Measurements on C20H8N2S4 (P21) find a volume of 12.16 Å³/atom (298 K, diffraction). At the optPBE-vdW level, monoclinic C₂₀H₈N₂S₄ in P2₁ shows a volume of 12.3 Å³ per atom. At the mBEEF level, monoclinic As₂BiCa₄SbZn₂ in Cm shows a calculated minimum vertical band gap of 0.569 eV. Measurements on MnO3Ti (R3c) find an ordered moment of 3.9 μB (for Mn, at 2 K, by neutron diffraction). According to LDA+U, rhombohedral MnO₃Ti in R3c has a maximum site-projected spin moment of 4.086 μ_B. According to v2-sregTM, tetragonal GeTi₈ in I4/mmm (+2% uniaxial strain along [110]) has an electronic density of states near the Fermi level (within about 0.2 eV) of 1.236 states/eV per atom.